DFT results

[MS0] Al2PAs [P-4m2], at 2 GPa: volume = 21.3 Å³ per atom
[DFT (PBEsol)] Sc₂InAlGa₂N₆ [Pm]: shear modulus (Hill average) = 121.6 GPa, Young's modulus (Hill average) = 306.6 GPa, highest zone-centre vibration of the computed cell = 663.3 cm⁻¹, energy of mixing from Sc2InGa3N6 and Sc2InAl3N6 in the Pm structure = 7.79 meV/atom, Poisson's ratio (Hill average) = 0.261, longitudinal speed of sound in a polycrystal = 7.859 km/s
[SevenNet-0+D3(BJ) (machine-learned potential)] Zn₂SCl₂ [P3̄m1]: energy of formation = -1.02 eV per atom
[MACE-MPA-0+D3(BJ) (machine-learned potential)] AsF₃ (arsenic(III) fluoride) [Ama2] (remark: doubtful: it relaxed to a cell whose proportions differ from the given one's by over 8%): lowest optical phonon at the zone centre (negative if imaginary) = 48.35 cm⁻¹
[HSE06 hybrid DFT] In [P63/mmc], started as P63/mmc (remark: doubtful: it includes the strain energy of another functional's geometry): energy relative to the I4/mmm structure = 1.56 meV/atom
[HSE06 hybrid DFT] K2TlVSe4 [I-42m], +1% uniaxial strain along [001]: mean transverse strain = -0.143 %
[DFT-LDA] zircon-type yttrium vanadate, under uniaxial strain of +0.5% in the [001] direction: theoretical band gap = 2.82 eV [lab value: unstrained YVO4 (I41/amd): optical gap = 4.0 eV (absorption edge, approximate)]
[PET-MAD-S 1.6 (machine-learned potential)] Ta₃Ir₅ [Amm2], external pressure of 12 GPa: volume = 14.8 Å³ per atom
[DFT (PBEsol)] GaAl₂N₃ [P3̄m1], external pressure of 8 GPa (remark: without LO-TO splitting): top optical phonon = 790 cm⁻¹
[r2SCAN meta-GGA] Ca₈SeSTe₆ [Pmm2]: volume = 37.3 Å³ per atom
[r2SCAN meta-GGA] Cd₅Se₄Te [I4/m]: theoretical band gap = 0.00 eV [lab value: CdSe0.8Te0.2 (alloy, P63mc): band gap = 1.56 eV (film, optical absorption)]
[SCAN+rVV10] HfZrSe₂Te₂ [P3̄m1]: density of states within about 0.2 eV of the Fermi level = 0.220 states/eV per atom
[r2SCAN meta-GGA] Li₂CaMgBrCl₅ [P1]: theoretical band gap = 5.94 eV
[SevenNet-l3i5 (machine-learned potential)] LuCuSnS₃ [P2₁/m]: bulk modulus = 41 GPa
[MS1] TaAl [Cmmm]: energy of formation = -0.23 eV per atom [lab value: TaAl (phase not stated): formation enthalpy = -19.2 kcal/mol (298 K)]
[HSE06 hybrid DFT] AgSeO3 [P21/m], +4.5% biaxial strain in the (001) plane: longest distance from O to its first shell of neighbours = 1.944 Å, strain normal to the (001) plane = -2.139 %
[HSE06 hybrid DFT] PtHgF6 [R-3]: theoretical band gap = 3.85 eV
[DFT-LDA] Mg₃Hg₃Se₂S₄ [Cm]: hole mass (harmonic mean over directions) = 0.286 m_e
[WC] AuAlSeS [P1̄] (remark: doubtful: it includes the strain energy of another functional's geometry): energy of mixing from AuAlS2 and AuAlSe2 in the C2/c structure = 13.66 meV/atom
[DFT (PBEsol)] Cu4TiTe4 [I-42m], +1.5% uniaxial strain along [110] (remark: doubtful): mean electronic relative permittivity = 13.63, long-wavelength refractive index (mean over directions) = 3.692
[PET-OMat-S (machine-learned potential)] SrCa₂LaNi [P4/mmm]: volume = 36.3 Å³ per atom
[r2SCAN meta-GGA] HfCrC [P3m1]: lowest optical phonon at the zone centre (negative if imaginary) = 182.7 cm⁻¹
[PET-OMat-S (machine-learned potential)] HfGaAl₂ [I4/mmm]: lowest optical phonon at the zone centre (negative if imaginary) = 80.23 cm⁻¹
[MACE-MPA-0 (machine-learned potential)] Ta₂Mn [I4/mcm]: bulk modulus = 263 GPa
[SevenNet-l3i5 (machine-learned potential)] SrZrO₂Te [P4mm]: shear modulus (Hill average) = 23.33 GPa, Young's modulus (Hill average) = 63.16 GPa, elastic constant C11 = 149.8 GPa, elastic constant C12 = 52.63 GPa, elastic constant C13 = 53.74 GPa, elastic constant C33 = 72.30 GPa
[r2SCAN meta-GGA] hexagonal iron monogermanide, +3% biaxial strain parallel to (101̄0), zero out-of-plane strain: net moment = 1.19 μB per atom [lab value: unstrained FeGe (B20, P213): saturation moment per atom = 0.5 μB (bulk, field-saturated helimagnet)]
[optB88-vdW] Pb₄HgZnTe₆ [P3m1]: mean electron mass = 0.10 electron masses
[DFT-LDA] Mg3Rh2Ir [Cmmm]: density of states within about 0.2 eV of the Fermi level = 0.754 states/eV per atom
[DFT (PBEsol)] Sc₂Co₃Ir [R3̄m]: lowest optical phonon at the zone centre (negative if imaginary) = 108.0 cm⁻¹
[DFT (PBEsol)] InGaAl₂P₄ [Amm2]: volume = 21.5 Å³ per atom
[r2SCAN meta-GGA] NaRhF₆ [R3̄]: volume = 14.0 Å³ per atom
[TASK] Zn₂GeSiSbP₃ [P1]: hole mass (harmonic mean over directions) = 0.233 m_e